Crystal, Space group, System, Functional, Remark, Result, lab value
rhombohedral Be3 Cd1 Hg3 S7, #160, [0001] axis strained uniaxially by +1%, DFT-PBEsol, -, calculated Eg (direct) 0.188 eV, -
hexagonal Po1 Zr1, #194, -, DFT-r2SCAN, -, mean atomic volume 26.5 Å³ per atom, volume = 24.30 Å³/atom (diffraction)
PbMnZnF6, P312, -, WC, -, formation energy from the elements -2.24 eV per atom, -
fluorite-type PtSn2, Fm-3m, -0.75% biaxial strain in the (111) plane, r2SCAN+SOC, -, mean density of states in a window of roughly ±0.2 eV centred on EF 0.314 states/eV per atom; average Fermi velocity 8.516 10⁵ m/s; ΔE vs. the undeformed cell 0.920 meV/atom; mean biaxial stress (tension positive) -0.882 GPa, -
CoPdNi, Imm2, -, MACE-MPA-0 (machine-learned potential), -, Voigt–Reuss–Hill shear modulus 79.09 GPa; Hill Young's modulus EH 207.1 GPa; Poisson's ratio (Hill) 0.309; polycrystalline longitudinal elastic wave velocity vl 5.399 km/s; transverse sound velocity vt of the polycrystalline aggregate 2.839 km/s; elastic-constant Debye temperature TD 405.8 K, -
tetragonal N1 Y3 Zn1, #123, -, DFT-HSE06, -, calculated E_gap 0.00 eV, -
trigonal Al2 Hf2 Li1 Ni3, #156, same cell size and shape as Hf₂PdNi₃Al₂, DFT-r2SCAN, -, "mean nearest-neighbour distance 2.501 Å; ⟨dNN⟩ (Li site, 11-fold coordination) 2.694 Å", -
tetragonal Mg1 Pt4 Zn3, #139, -, DFT (LDA), -, mean density of states in a window of roughly ±0.2 eV centred on EF 0.225 states/eV per atom, -
trigonal Cu2 La1 Mg1 Sb2, #164, -, MS0, -, formation energy from the elements -0.55 eV per atom, -
monoclinic C2 Hf1 N2 Ti2 Zr1, #12, -, DFT (LDA), doubtful: it includes the strain energy of another functional's geometry, formation energy from the elements -1.51 eV per atom, -
orthorhombic Pt3 Rh4, #44, -, DFT-PBEsol, -, lattice constant a 2.714 Å; lattice parameter b 3.831 Å; lattice parameter c 19.04 Å; crystallographic density Dx 16.72 g cm⁻³; mean nearest-neighbour distance 2.673 Å, -
NiAs-type AlAs, P63/mmc, -2% uniaxial strain along [0001], MACE-MPA-0 (machine-learned potential), -, ΔE vs. the undeformed cell 2.539 meV/atom; uniaxial normal stress (compression negative) -2.157 GPa, -
RhCu2Al3, P-3m1, -, optB86b-vdW, -, mean atomic volume 13.2 Å³ per atom, -
orthorhombic stannous oxide (SnO), #64, -, rev-vdW-DF2, -, hole conductivity effective mass (directional harmonic mean) 0.882 mₑ, -
cubic Ag1 Pd1 Sc2, #225, -, PET-OMat-S (machine-learned potential), without LO-TO splitting, top zone-centre optical mode 216 cm-1, -
orthorhombic Ge1 Pb1 Pt10, #47, -, DFT-r2SCAN, -, mean density of states in a window of roughly ±0.4 eV centred on EF 0.773 states/eV per atom; Voigt–Reuss–Hill shear modulus 40.46 GPa; Hill Young's modulus EH 114.5 GPa; Poisson's ratio (Hill) 0.415; polycrystalline longitudinal elastic wave velocity vl 3.777 km/s; transverse sound velocity vt of the polycrystalline aggregate 1.442 km/s, -
hexagonal Mn1 Mo1 Ni6, #187, -, DFT-PBEsol, -, mean atomic volume 11.1 Å³ per atom, -
rhombohedral Ge1 Pb4 Se3 Te2, #166, -, GFN1-xTB (tight binding), -, lowest optical phonon frequency at Γ (imaginary shown as negative) -197.7 cm-1, -
cubic Pb3 S4 Sn1, #221, -, DFT-PBEsol, -, mean atomic volume 25.2 Å³ per atom, -
trigonal Ca1 Cl6 Sn1, #149, -, DFT-PBEsol, without LO-TO splitting, top zone-centre optical mode 301 cm-1, -
Cu2SnS2Te, Imm2, -, PET-OMAD-S (machine-learned potential), -, formation energy from the elements -0.26 eV per atom, -
TiSn, I4/mmm, -, SCAN, -, mean density of states in a window of roughly ±0.2 eV centred on EF 0.916 states/eV per atom; average Fermi velocity 3.378 10⁵ m/s, -
Pd2PtCu5, Cmmm, -, BEEF-vdW, -, mean density of states in a window of roughly ±0.2 eV centred on EF 0.460 states/eV per atom, -
tetragonal Cu1 F1 Se1 Sr1, #129, -0.75% biaxial strain parallel to (001), CHGNet 0.3.0 (machine-learned potential), -, mean atomic volume 18.7 Å³ per atom, unstrained Cu1 F1 Se1 Sr1 (P4/nmm): volume = 18.25 Å³/atom (diffraction)
orthorhombic dizirconium silicide (Zr₂Si), #62, -1.2% biaxial strain parallel to (001), DFT-PBEsol, -, mean atomic volume 18.9 Å³ per atom, unstrained Zr2Si (I4/mcm): volume = 19.39 Å³/atom (diffraction)
trigonal Cd2 Hg4 S3 Se3, #156, -, DFT-PBEsol, without LO-TO splitting, top zone-centre optical mode 274 cm-1, -
Ti5Cu6Al, Immm, "+1.6% biaxial strain in the (010) plane, other dimensions held", EAM (force field), doubtful: it relaxed to a cell whose proportions differ from the given one's by over 8%, ΔE vs. the undeformed cell 4.578 meV/atom; mean biaxial stress (tension positive) 3.035 GPa, -
monoclinic C4 Cl6 Ge2 O4 Ru1, #14, under 3 GPa, HSE06+D3, -, calculated Eg (direct) 4.405 eV, -
orthorhombic indium sesquioxide (In₂O₃), #60, "+3.6% shear, axes [001] and [010]", TPSS, -, conduction-band effective mass 0.14 mₑ, unstrained In2O3 (Ia-3): electron mass = 0.3 m_e (density-of-states)
tetragonal Cu1 Ni3 Pt4, #123, -, EAM (force field), without LO-TO splitting, top zone-centre optical mode 245 cm-1, -
tetragonal La6 O2 Sn3, #139, +0.8% biaxial strain parallel to (001), DFT-PBEsol, -, mean atomic volume 28.4 Å³ per atom, -
tetragonal Fe6 In1 Sb1, #123, -, DFT-r2SCAN, -, mean density of states in a window of roughly ±0.2 eV centred on EF 0.411 states/eV per atom; spin polarisation near the Fermi level -18.75 %; maximum spin magnetic moment on a single atom 2.828 μB; μ_orb of the most magnetic element 0.055 μB, -